DFT results

DFT-LDA gives GeSi3 (R-3m) a calculated maximum bandgap in the neighbourhood of the Fermi energy of 0.496 eV and a calculated E$_{LUMO}$ − E$_{HOMO}$ of 0.496 eV. rev-vdW-DF2 predicts that Br substituting for Te (next to 6 Ge) in Ge2SbGaTe5 (P3m1) (5% Br) (remark: doubtful: the average over energy may be far from the value at the Fermi level itself, and can even change the other way) has a mean density of states in a window of roughly ±0.4 eV centred on E$_F$ of 0.326 states/eV per atom. Experimentally, bulk FeSb2 (marcasite, Pnnm) has a band gap of 0.03 eV (electrical transport). DFT-LDA gives the FeSb$_2$ (001) surface (Pnnm, No. 58) (7.8 Å slab) (remark: doubtful) a calculated E$_g$ of 0.00 eV. RPBE predicts that the (010) facet of scotlandite (PbSO$_3$) (10.6 Å slab) (remark: doubtful: it includes the strain energy of another functional's geometry) has a surface formation energy of 0.30 J/m^2. DFT (PBE) gives Zr at the Ti position (Zr$_\text{Ti}$) in gamma-TiAl (x_Zr = 25%) a mean density of states in a window of roughly ±0.4 eV centred on E$_F$ of 0.845 states/eV per atom. DFT (PBE) gives a neutral missing Fe atom (v$_\text{Fe}$) in CrFeO$_3$ (R32, No. 155) (40 atoms/cell) a cell spin magnetic moment of 2.083 μB and a largest single-site spin moment (m$_{max}$) of 3.732 μB. When HfSiO4 (I41/amd) is measured, the volume is 10.73 Å³/atom (diffraction). r2SCAN meta-GGA gives HfSiO$_4$ (I-4m2, No. 119) a mean atomic volume of 11.2 Å³ per atom. DFT (PBEsol) gives a neutral missing Sc atom (v$_\text{Sc}$) (site 2 of 3) in Sc$_3$In$_3$AlN$_7$ (Cm, No. 8) (28 atoms per supercell, pure elements as reference) a formation energy E$_f$ of 9.05 eV. DFT (PBE) gives the Ti$_2$CrN$_3$ (110) surface (I4/mmm, No. 139) (8.4 Å slab) a work function Φ of 3.40 eV. When CdI2 (P63mc) is measured, the band gap is 3.47 eV (an indirect gap, at an unstated temperature, from the absorption edge). r2SCAN+D4 predicts that 4H-CdI2 (P63mc) has a calculated E$_g$ of 2.65 eV. DFT-LDA gives a neutral missing Te atom (v$_\text{Te}$) in SnTe$_2$ (I4$_1$/amd, No. 141) (24 atoms/cell) a mean density of states in a window of roughly ±0.4 eV centred on E$_F$ of 0.525 states/eV per atom. rev-vdW-DF2 predicts that CrTaSe$_4$ (Pmn2$_1$, No. 31) has a unit-cell parameter a of 3.501 angstrom, a b-axis lattice constant of 5.991 angstrom, a c lattice constant of 12.45 angstrom, a mass density of 6.982 g/cc, a ⟨d$_{NN}$⟩ of 2.516 angstrom and a mean interatomic distance between tantalum and its 6 nearest neighbouring atoms of 2.587 angstrom.